Simulation summary

Formula & Symmetry & System & Method & Remark & Result & experiment \\
\hline
tetragonal InTe & I4/mcm & -0.75% uniaxial strain along [110] & PET-OMAD-S (machine-learned potential) & without LO-TO splitting & highest zone-center phonon 182 cm-1 & - \\
TaVN2 & P3m1 & - & PBEsol & - & density 9.298 g/cm³; mean distance to the nearest neighbour 1.894 Å; lattice constant a 3.059 Å; lattice constant c 5.727 Å; mean distance from the V site to its 4 nearest neighbours 1.899 Å & - \\
HfZr3O8 & Cmmm & on the lattice of HfSn3O8 & r2SCAN & - & computed band gap 4.30 eV & - \\
K3LiO2 & Pn-3m & at 12 GPa & WC & - & computed band gap 2.14 eV & - \\
ScAlB2N4 & Pm & - & HSEsol & - & computed band gap 3.32 eV & - \\
NbMoO4 & Cmmm & - & PBE & - & density 6.044 g/cm³; mean distance to the nearest neighbour 2.008 Å; lattice constant a 6.991 Å; lattice constant b 7.028 Å; lattice constant c 2.828 Å; mean distance from the Mo site to its 6 nearest neighbours 2.031 Å & - \\
Li3SbNi2O6 & C2/c & biaxial ε∥ = -0.75%, (100) plane & PBE & - & volume 9.8 Å³/atom & unstrained Li3SbNi2O6 (C2/m): volume 9.40 Å³/atom (298 K, diffraction) \\
NiRu & R-3m & - & PET-OMat-S (machine-learned potential) & - & volume 12.5 Å³/atom & - \\
Pb4TeSe3 & Pm-3m & uniaxial strain ε = -3.6% along [111] & GFN1-xTB (tight binding) & without LO-TO splitting & highest zone-center phonon 115 cm-1 & - \\
NiAl2 & P2_1/m & applied [100]–[010] shear of +3.38% & revPBE & - & computed band gap 0.00 eV & - \\
Zn2SnGeO6 & R3 & biaxial ε∥ = +1.5%, (10-10) plane & PBE & - & hole mass (harmonic mean over directions) 2.533 m_e & - \\
MgZnSe2 & R-3m & - & PBE & doubtful: the cell is unstable against strain in DFT & bulk modulus 66 GPa & - \\
HfZrNi2Si4 & Pm & +3% biaxial (001) strain at constant perpendicular cell length & PET-OMat-S (machine-learned potential) & - & energy relative to the unstrained cell 24.91 meV/atom; mean in-plane stress, positive in tension 8.564 GPa & - \\
FeGe3SeSTe2 & Pm & - & PET-OMat-S (machine-learned potential) & not the ground state & volume 25.4 Å³/atom & - \\
ZrSiC2 & P6_3mc & -3% biaxial (0001) strain at constant perpendicular cell length & PBEsol & - & mean distance to the nearest neighbour 1.939 Å; shortest distance from C to its first shell of neighbours 1.879 Å; longest distance from C to its first shell of neighbours 2.081 Å & - \\
Au2P3 & C2/m & uniaxial strain ε = +0.8% along [010] & PET-MAD-S 1.6 (machine-learned potential) & - & volume 19.2 Å³/atom & unstrained Au2P3 (C2/m): volume 18.77 Å³/atom (diffraction) \\
C & - & 2D sheet, ε_biax = -0.8% in plane & r2SCAN & doubtful & work function 4.20 eV & - \\
W3MoS8 & Imm2 & applied [100]–[010] shear of +0.75% & PBE+D3(BJ) & - & hole mass (harmonic mean over directions) 0.659 m_e; energy relative to the unstrained cell 0.069 meV/atom; shear stress 0.164 GPa & - \\
In3GaS4 & - & 2D sheet, ε_biax = +0.5% in plane & PBE+D3 & - & computed smallest direct gap 2.130 eV & - \\
MgY2CrO6 & P21/c & - & PBE+U & - & largest spin moment on one atom 2.070 μB & - \\
HgZnSTe & R3m & +1.5% uniaxial strain along [11-20] & PBE & - & lattice constant c 42.75 Å; density 6.268 g/cm³; mean distance to the nearest neighbour 2.565 Å; shortest distance from Te to its first shell of neighbours 2.665 Å; longest distance from Te to its first shell of neighbours 2.812 Å; mean transverse strain -0.502 % & - \\
InGa2AlO6 & R3 & R3-type order, 54% pairs of dissimilar atoms & MACE-MPA-0+D3(BJ) (machine-learned potential) & - & volume 10.2 Å³/atom & - \\
K2BaSi4 & Ima2 & +0.75% biaxial strain in the (001) plane & PBE & - & energy relative to the unstrained cell 0.351 meV/atom; mean in-plane stress, positive in tension 0.238 GPa & - \\
lonsdaleite Ge & - & - & r2SCAN & doubtful: so small a gap may close between the k-points & computed band gap 0.07 eV & - \\